Task: estimate the HSE06+D3 result for chloranil (C₆Cl₄O₂).
Answer: lattice constant a 8.687 Å, lattice constant b 5.850 Å, lattice constant c 8.712 Å, density 1.917 g/cm³, mean distance to the nearest neighbour 1.413 Å and β of the conventional cell 105.9 °
As measured, C6Cl4O2 (P21/c) has a = 8.575, b = 5.69, c = 8.7 Å (single crystal, 100 K, single-crystal X-ray diffraction, on the paper's own axes).